GGA-PBEsol predicts that AlPO4 in I-4 (under -1% of biaxial strain in the (001) plane) has a lattice constant a of 4.986 Å and a unit-cell edge length c of 7.441 Å. In experiments on unstrained AlPO4 (I-4), a = 4.85, c = 6.6 Å (diffraction).

PBEsol0 predicts that gallium at the zinc position (Ga_Zn) in perovskite ZnKF3 (25% Ga-doped) (remark: doubtful: the moment doesn't fit the electron count, so bands are partly filled on this k-mesh) has a calculated max. energy gap near EF of 4.232 eV, a calculated energy gap between occupied and unoccupied states of 0.000 eV, a net spin magnetisation per cell of 0.750 Bohr magnetons and a largest atomic spin magnetic moment of 0.373 Bohr magnetons.

PBE+D3 gives tetragonal CdMgSe2 (1 1 0) in I-42d (t_film = 12.7 Å) a conduction band minimum below the vacuum level of 4.07 eV.

GGA-PBE predicts that hexagonal AlAg in P-6m2 has a D(E) averaged from about 0.2 eV below to about 0.2 eV above EF of 0.258 states/eV per atom and a mean Fermi speed of 9.893 10⁵ m/s.